Computed values

| formula | space group | case | theory | remark | IP [eV] | experiment |
|---|---|---|---|---|---|---|
| ordered Hf₀.₅Ti₀.₅S₀.₅Se₁.₅ | Pm, #6 | sheet, thickness 1 layer | r²SCAN | - | 5.7 | - |
| F₁₂NiV₂ | P1̄, #2 | sheet, number of layers: 2 | r²SCAN | - | 8.4 | - |
| AlCl₃ | - | sheet | GGA-PBEsol | - | 7.9 | - |
| Se₈Sn₃Zr | P2/m, #10 | sheet, number of layers: 2 | HSE06+D3 | - | 6.6 | - |
| (0 0 1)-oriented scheelite-type F₄LiSc surface | - | thickness t = 5.0 Å | r²SCAN | - | 9.6 | - |
| (1 0 0)-oriented CsS₂SeTi surface | P1̄, #2 | thickness t = 5.4 Å | GAM | - | 4.7 | - |
| BrPoRh | C2/m, #12 | sheet, number of layers: 2 | r²SCAN+D3(BJ) | - | 5.1 | - |
| RbTlAu2I4 | I222 | (001) surface, 8.7 Å film | optB88-vdW | doubtful: the result may owe much to the strain of another method's geometry | 5.9 | - |
| (1 0 0)-oriented I₄In₂Sr surface | C2/m, #12 | thickness t = 12.2 Å | r²SCAN | - | 5.9 | - |
| (0 1 0)-oriented ordered Rb₀.₄Na₀.₆Br surface | C2/m, #12 | thickness t = 4.5 Å | HSE | - | 6.6 | - |
| (1 0 0)-oriented AsF₅Fr₂O surface | I4mm, #107 | thickness t = 6.4 Å | HSE | - | 6.8 | - |
| CdO₈Sn₇ | Pmm2, #25 | sheet, thickness 1 layer | r²SCAN | doubtful | 5.6 | - |
| Cl₆HfRb₂ | - | (10-11) film, t_film ≈ 12 Å, surface ∥ parent {111}_cubic, outermost Rb → Tl | HSE | - | 8.2 | - |
| SSeSn | - | point defect As_{S} in a sheet, 1 of 12 replaced | r²SCAN | - | 6.4 | - |
| Cl₂Sn | C2/m, #12 | sheet, number of layers: 2 | r²SCAN | doubtful: the cells may differ in a second way, such as a distortion that only some of them made, so their differences needn't come from the stated change | 6.5 | Cl2Sn (Pnma): ionisation energy 6.6 eV (film, UPS) |
| (1 0 0)-oriented BiO₄P surface | Cmcm, #63 | thickness t = 3.5 Å | HSE | - | 8.3 | - |
| Br₂CoO₃Sb₂ | - | point defect Cl_{O} (site 2 of 2) in a sheet, 1 of 12 replaced | r²SCAN+rVV10 | not the ground state; doubtful | 4.0 | - |
| (0 1 0)-oriented GeN₄Si₂ surface | P2₁/m, #11 | thickness t = 7.4 Å | rSCAN | - | 6.1 | - |
| TeSe5 | C2 | (100) surface, 15.8 Å film | r²SCAN | - | 5.7 | - |
| (1 0 0)-oriented Ag₂BaGeS₄ surface | I222, #23 | thickness t = 10.0 Å | rSCAN | doubtful: a label or description may not fit the structure that was computed | 5.5 | - |
| (0 1 0)-oriented AsAuTe surface | Cm, #8 | thickness t = 6.0 Å | mBEEF | - | 5.1 | - |
| (112̄0)-oriented delafossite CuO₂Sc surface | R3̄m, #166 | thickness t = 6.4 Å | HSE | - | 5.1 | - |
| (1 0 0)-oriented AlNOZn surface | Pca2₁, #29 | thickness t = 13.7 Å | GGA-PBEsol | - | 5.6 | - |
| (0 0 1)-oriented CuNiS₃Sb surface | P2₁2₁2₁, #19 | thickness t = 12.1 Å | HISS | - | 6.1 | - |
| (0 1 0)-oriented Cd₂MgSe₃ surface | Imm2, #44 | thickness t = 12.8 Å | HSE | - | 6.6 | - |
| AtHfN | - | sheet | HSE | - | 5.7 | - |
| rock-salt KBr | Fm-3m | (001) surface, 13.1 Å film | PBEsol+D3(BJ) | - | 5.7 | KBr (Fm-3m): ionisation energy 8.37 eV (photoelectric threshold) |
| (112̄0)-oriented AlAsCaO surface | P6₃mc, #186 | thickness t = 7.8 Å | HSE | - | 5.2 | - |
| (1 1 0)-oriented BrSbSr₂ surface | I4₁/amd, #141 | thickness t = 9.2 Å | HSE | - | 3.9 | - |
| (0 1 0)-oriented Pb₃S₂Se surface | P2₁/m, #11 | thickness t = 8.4 Å | MS2 | - | 4.7 | - |
| (0 0 1)-oriented O₅Sc₂Ti surface | Cmcm, #63 | thickness t = 10.0 Å | r²SCAN | - | 7.7 | - |
| GeTe2 | C2/c | (001) surface, 20.1 Å film | MS-B86bl | - | 5.3 | - |